First-principles data

WZ indium monoarsenide; SevenNet-l3i5+D3(BJ) (machine-learned potential); shear modulus (Hill average): 20.82 GPa; Young's modulus (Hill average): 55.35 GPa; elastic constant C11: 83.65 GPa; elastic constant C12: 41.42 GPa; elastic constant C13: 37.13 GPa; elastic constant C33: 87.15 GPa [measured: InAs (F-43m): Young's modulus 74 GPa; InAs (zincblende, F-43m): shear modulus 31.4 GPa (isotropic polycrystal average)]
trigonal InGa3P3As (space group #156); r²SCAN; shear modulus (Hill average): 46.04 GPa; Young's modulus (Hill average): 115.6 GPa; elastic constant C11: 144.3 GPa; elastic constant C12: 51.27 GPa; elastic constant C13: 36.14 GPa
α-aluminum(III) oxide; GGA-PBE; shear modulus (Hill average): 145.7 GPa; Young's modulus (Hill average): 360.9 GPa; elastic constant C11: 448.2 GPa; elastic constant C12: 149.0 GPa; elastic constant C13: 106.6 GPa [measured: shear modulus 163 GPa (trigonal, polycrystal, 293 K), Young's modulus 390 GPa (99% Al2O3 ceramic), C11 497 GPa (corundum, 298 K), C12 163.97 GPa (trigonal, single crystal, 300 K), C13 114 GPa (sapphire, single crystal)]
InGaSeTe (space group P-6m2); PET-OMat-S+D3(BJ) (machine-learned potential); shear modulus (Hill average): 16.32 GPa; Young's modulus (Hill average): 41.06 GPa; elastic constant C11: 65.89 GPa; elastic constant C12: 21.37 GPa; elastic constant C13: 12.97 GPa; elastic constant C33: 39.08 GPa
monoclinic HfSSe (space group #8); rVV10; shear modulus (Hill average): 23.78 GPa; Young's modulus (Hill average): 58.74 GPa
trigonal SnSi5 (space group #156); GGA-PBEsol; shear modulus (Hill average): 46.44 GPa; Young's modulus (Hill average): 116.5 GPa; elastic constant C11: 142.6 GPa; elastic constant C12: 51.02 GPa; elastic constant C13: 39.44 GPa; elastic constant C33: 167.4 GPa
orthorhombic In6P5As (space group #21); GFN1-xTB (tight binding); shear modulus (Hill average): 23.54 GPa; Young's modulus (Hill average): 63.01 GPa; Poisson's ratio (Hill average): 0.339; Vickers hardness (empirical estimate): 3.554 GPa; longitudinal speed of sound in a polycrystal: 4.511 km/s; transverse speed of sound in a polycrystal: 2.229 km/s
tetragonal CeFeRuP2 (space group #119); PET-OMat-S (machine-learned potential); shear modulus (Hill average): 83.81 GPa; Young's modulus (Hill average): 205.1 GPa; elastic constant C11: 287.3 GPa; elastic constant C12: 111.3 GPa; elastic constant C13: 82.86 GPa; elastic constant C33: 116.2 GPa
rhombohedral Sc4IrCuAl2 (space group #166); SevenNet-0 (machine-learned potential); shear modulus (Hill average): 23.94 GPa; Young's modulus (Hill average): 66.08 GPa; elastic constant C11: 129.0 GPa; elastic constant C12: 76.40 GPa; elastic constant C13: 71.03 GPa; elastic constant C33: 132.8 GPa
rutile tin(IV) oxide (space group #136); rigid-ion Morse (force field); shear modulus (Hill average): 116.7 GPa; Young's modulus (Hill average): 296.1 GPa; elastic constant C11: 302.0 GPa; elastic constant C12: 187.9 GPa; elastic constant C13: 131.3 GPa; elastic constant C33: 421.5 GPa [measured: shear modulus 101.7 GPa, Young's modulus 263 GPa (298 K), C11 261.7 GPa (cassiterite (rutile structure), 298 K), C12 177.2 GPa (cassiterite (rutile structure), 298 K), C13 155.5 GPa (single crystal), C33 449.6 GPa (cassiterite (rutile structure), 298 K)]
trigonal Si3Sb4 (space group #159); PET-OMat-S (machine-learned potential); shear modulus (Hill average): 14.32 GPa; Young's modulus (Hill average): 37.94 GPa; elastic constant C11: 57.03 GPa; elastic constant C12: 25.37 GPa; elastic constant C13: 23.63 GPa; elastic constant C33: 65.29 GPa
rhombohedral AsPSeTe2 (space group #160); PBE+D3(BJ); shear modulus (Hill average): 30.69 GPa; Young's modulus (Hill average): 75.13 GPa; elastic constant C11: 116.2 GPa; elastic constant C12: 23.61 GPa; elastic constant C13: 26.19 GPa
monoclinic CoPd2Fe (space group #10); PET-OMat-S (machine-learned potential); shear modulus (Hill average): 67.72 GPa; Young's modulus (Hill average): 178.5 GPa; Poisson's ratio (Hill average): 0.318; longitudinal speed of sound in a polycrystal: 5.039 km/s; transverse speed of sound in a polycrystal: 2.604 km/s; elastic Debye temperature: 363.4 K
monoclinic SnGeSi10 (space group #8); SevenNet-0 (machine-learned potential); shear modulus (Hill average): 38.19 GPa; Young's modulus (Hill average): 98.61 GPa; Poisson's ratio (Hill average): 0.291; Vickers hardness (empirical estimate): 5.767 GPa; longitudinal speed of sound in a polycrystal: 6.533 km/s; transverse speed of sound in a polycrystal: 3.547 km/s
orthorhombic CrTi2HfN4 (space group #47); MACE-MPA-0 (machine-learned potential); shear modulus (Hill average): 101.9 GPa; Young's modulus (Hill average): 262.9 GPa; Poisson's ratio (Hill average): 0.290; longitudinal speed of sound in a polycrystal: 6.534 km/s; transverse speed of sound in a polycrystal: 3.555 km/s; elastic Debye temperature: 551.0 K
β-stannous telluride; r²SCAN; shear modulus (Hill average): 30.82 GPa; Young's modulus (Hill average): 75.02 GPa; elastic constant C11: 126.7 GPa; elastic constant C12: 2.93 GPa; elastic constant C44: 18.54 GPa; Poisson's ratio (Hill average): 0.217 [measured: shear modulus 20.8 GPa (isotropic average of measured elastic constants), Young's modulus 51.2 GPa (ultrasonic pulse echo), C11 109.3 GPa (cubic, 293 K), C12 2.1 GPa (298 K), C44 11.33 GPa (rock salt, 300 K), Poisson's ratio 0.3 (ultrasonic pulse echo)]
zinc-blende InP (space group F-43m); AM05; shear modulus (Hill average): 33.31 GPa; Young's modulus (Hill average): 85.27 GPa; elastic constant C11: 93.53 GPa; elastic constant C12: 50.02 GPa; elastic constant C44: 44.33 GPa [measured: shear modulus 34.3 GPa (isotropic average of measured elastic constants), Young's modulus 86 GPa, C11 102 GPa (cubic, single crystal, 298 K), C12 58 GPa (zincblende), C44 46 GPa (cubic ZnS structure)]
rhombohedral CeZr (space group #166); PET-OMat-S (machine-learned potential); shear modulus (Hill average): 16.96 GPa; Young's modulus (Hill average): 46.18 GPa; elastic constant C11: 103.2 GPa; elastic constant C12: 33.53 GPa; elastic constant C13: 32.91 GPa; elastic constant C33: 95.21 GPa
hexagonal ScY6Li (space group #187); PET-MAD-S 1.6 (machine-learned potential); shear modulus (Hill average): 15.23 GPa; Young's modulus (Hill average): 39.65 GPa; elastic constant C11: 58.63 GPa; elastic constant C12: 27.31 GPa; elastic constant C13: 16.58 GPa; elastic constant C33: 62.15 GPa
BaTaO3 (space group Pm-3m); SevenNet-l3i5 (machine-learned potential); shear modulus (Hill average): 77.75 GPa; Young's modulus (Hill average): 204.3 GPa; elastic constant C11: 338.5 GPa; elastic constant C12: 105.2 GPa; elastic constant C44: 58.94 GPa; Poisson's ratio (Hill average): 0.314
trigonal Al3PBiSb (space group #156); GGA-PBEsol (remark: doubtful); shear modulus (Hill average): 24.72 GPa; Young's modulus (Hill average): 64.69 GPa; elastic constant C11: 88.85 GPa; elastic constant C12: 47.24 GPa; elastic constant C13: 30.44 GPa; elastic constant C33: 112.5 GPa
trigonal Zn5HgS6 (space group #156); Stillinger-Weber (force field); shear modulus (Hill average): 22.78 GPa; Young's modulus (Hill average): 62.27 GPa; elastic constant C11: 106.5 GPa; elastic constant C12: 59.15 GPa; elastic constant C13: 62.95 GPa; elastic constant C33: 120.3 GPa
trigonal magnesium germanium nitride (space group #156); RPBE; shear modulus (Hill average): 61.64 GPa; Young's modulus (Hill average): 156.0 GPa; elastic constant C11: 199.0 GPa; elastic constant C12: 79.54 GPa; elastic constant C13: 49.34 GPa; elastic constant C33: 243.5 GPa
monoclinic GeC2O6 (space group #5); MACE-MPA-0 (machine-learned potential); shear modulus (Hill average): 72.67 GPa; Young's modulus (Hill average): 180.8 GPa; Poisson's ratio (Hill average): 0.244; longitudinal speed of sound in a polycrystal: 7.622 km/s; transverse speed of sound in a polycrystal: 4.433 km/s; elastic Debye temperature: 688.7 K